| crystal | symmetry | case | functional | remark | result | experimental value |
|---|---|---|---|---|---|---|
| KLuO2 | P6_3/mmc | - | r²SCAN | - | lattice constant a 3.367 Å; c-axis lattice parameter 12.38 Å; ρ 6.723 g cm⁻³; average distance from each atom to its closest neighbor 2.380 Å | - |
| HfNbTi2N4 | Cmmm | - | HSE06 | doubtful: it includes the strain energy of another functional's geometry | E_f -1.60 eV/atom | - |
| wurtzite GaN | P6_3mc | +6.75% shear strain between [11-20] and [1-100] | r²SCAN | - | lowest zone-center optical phonon frequency (negative if imaginary) 138.6 cm-1; directionally averaged lattice thermal conductivity κL at 300 K 208.1 W/m·K; κph(300 K) perpendicular to the c axis 212.1 W/m·K; lattice thermal conductivity κL along c at 300 K 200.0 W/m·K; κl,avg (300 K, no isotope scattering) 283.7 W/m·K | GaN (P63mc): thermal conductivity = 2 W/(cm K) (single crystal, 1e+18 carriers per cm³, in the basal plane, 298 K, n-type, laser flash); unstrained GaN (P63mc): thermal conductivity = 2.3 W/(cm K) (bulk); unstrained GaN (wurtzite, P63mc): thermal conductivity = 225 W/(m K) (along c, low defect density, natural isotopes) |
| zinc blende MgTe | - | +6.75% shear strain between [001] and [110] | PBEsol+SOC | - | calculated Eg (direct) 1.840 eV | unstrained MgTe (F-43m): band gap = 3.67 eV (2 K) |